Simulation summary

Task: estimate the r2SCAN+D3(BJ)+SOC result for a 2D slab of monoclinic Ti2TeSe6 in C2/m (1L).
Answer: ionisation energy 5.52 eV

Task: estimate the AM05 result for the (11-20) rhombohedral CdMgSTe surface in R3m (4.3 Å thick film).
Answer: ionisation energy 5.81 eV

Task: estimate the PBEsol result for the (010) surface of Bi4S3Se3 in Pmc21 (11.5 Å film).
Answer: ionisation energy 5.54 eV

Task: estimate the mBEEF result for a 2D slab of monoclinic ScSbSe2Te in Cm (1L) (remark: doubtful).
Answer: ionisation energy 5.42 eV

Q: What does PBEsol give for the (100) surface of Ba2CdP2 in Cmc21 (4.4 Å film)?
A: The ionisation energy is 2.52 eV.

Task: estimate the LDA result for the (110) surface of Li3SbO4 in P2/c (7.6 Å film).
Answer: ionisation energy 4.76 eV

Task: estimate the HSE06 result for a (010) slab of monoclinic molybdenum nitride (Mo2N3) in Cm (4.3 Å thick film).
Answer: ionisation energy 3.88 eV

Task: estimate the r2SCAN result for the (110) orthorhombic CuScSrSeTe2 surface in Cmcm (11.9 Å thick film).
Answer: ionisation energy 4.76 eV

Task: estimate the r2SCAN+D3(BJ) result for a 2D slab of monoclinic ZrTeSe4 in C2/m (1L).
Answer: ionisation energy 5.84 eV

Q: What does r2SCAN+D3(BJ) give for a sheet of GaSF in P3m1 (2 layers) (remark: doubtful)?
A: The ionisation energy is 4.09 eV.

Q: What does HSE06 give for a 2D slab of orthorhombic tin sulfide (SnS) in Cmc21 (3L)?
A: The ionisation energy is 4.92 eV.
Measurements on SnS (Pnma) find an ionisation energy of 4.71 eV (single crystal, 300 K, XPS).

Q: What does TM give for the (010) surface of Sr3As2 in Immm (8.9 Å film)?
A: The ionisation energy is 3.11 eV.

Q: What does HSE06 give for a (10-10) film of MgCd2S3 (about 10 Å thick ({211} on the underlying cubic axes), with Hg for the outermost Cd)?
A: The ionisation energy is 5.90 eV.

Q: What does HSE06 give for a P_Se center in a sheet of MoSSe (1 of 12 replaced)?
A: The ionisation energy is 5.98 eV.

Q: What does HISS give for the (001) monoclinic HfCu2SSe2 surface in C2/m (19.9 Å thick film)?
A: The ionisation energy is 5.29 eV.

Q: What does LDA give for the (100) surface of Pb2Sn2S3Te in P-1 (20.7 Å film) (remark: doubtful: the cells may differ in a second way, such as a distortion that only some of them made, so their differences needn't come from the stated change)?
A: The ionisation energy is 4.71 eV.

Q: What does rev-vdW-DF2 give for a 2D slab of hexagonal LaHBr2 in P63/mmc (1L)?
A: The ionisation energy is 7.29 eV.

Task: estimate the PBEsol result for a (100) slab of monoclinic thallium copper bismuth chloride (TlCuBiCl6) in C2 (13.8 Å thick film).
Answer: ionisation energy 6.42 eV

Task: estimate the HISS result for a (11-20) thin film of Ga4BP4Sb (approximately 8 Å thick, indexed in the ordered unit cell, with N on the outermost P sites).
Answer: ionisation energy 4.94 eV

Task: estimate the LDA result for a 2D slab of tetragonal SrHI in P4/nmm (1L).
Answer: ionisation energy 6.66 eV

Task: estimate the HISS result for a (100) slab of tetragonal rubidium chloride (RbCl2) in I4/mmm (11.2 Å thick film).
Answer: ionisation energy 6.85 eV

Q: What does PBEsol give for the (010) surface of InGa4As5 in Cm (6.1 Å film)?
A: The ionisation energy is 4.99 eV.

Q: What does optB86b-vdW give for a 2D slab of monoclinic zirconium tin sulfide (ZrSnS4) in P21/m (1L)?
A: The ionisation energy is 6.74 eV.

Q: What does HSEsol give for a 2D slab of monoclinic thallium indium sulfide (Tl5InS4) in C2/m (1L)?
A: The ionisation energy is 4.74 eV.

Q: What does PBEsol give for the (001) surface of KScTi2O6 in C2/c (5.9 Å film)?
A: The ionisation energy is 5.84 eV.

Q: What does HSE06 give for the (111) surface of Cs2GeBr6 in Fm-3m (12.3 Å film)?
A: The ionisation energy is 6.85 eV.

Q: What does WC give for a (010) slab of monoclinic strontium titanium oxide (SrTiO3) in P21/m (3.8 Å thick film)?
A: The ionisation energy is 4.90 eV.
As measured, SrTiO3 (cubic perovskite, Pm-3m) has an ionisation energy of 7.5 eV ((001) face, photoelectron spectroscopy).

Task: estimate the HISS result for the (001) cubic IrPTe surface in P213 (6.0 Å thick film).
Answer: ionisation energy 5.54 eV

Q: What does r2SCAN give for the (0001) surface of Cs2ThI6 in P-3m1 (20.5 Å film)?
A: The ionisation energy is 6.13 eV.

Task: estimate the HISS result for a N_O center in a sheet of H2P2ZrO6 (1 of 18 replaced) (remark: doubtful).
Answer: ionisation energy 7.63 eV

Q: What does rVV10 give for a 2D slab of monoclinic TeSe2 in C2/m (4L)?
A: The ionisation energy is 4.94 eV.

Q: What does optB88-vdW give for a 2D slab of monoclinic Hf2S3Se in Pm (2L) (remark: doubtful)?
A: The ionisation energy is 6.24 eV.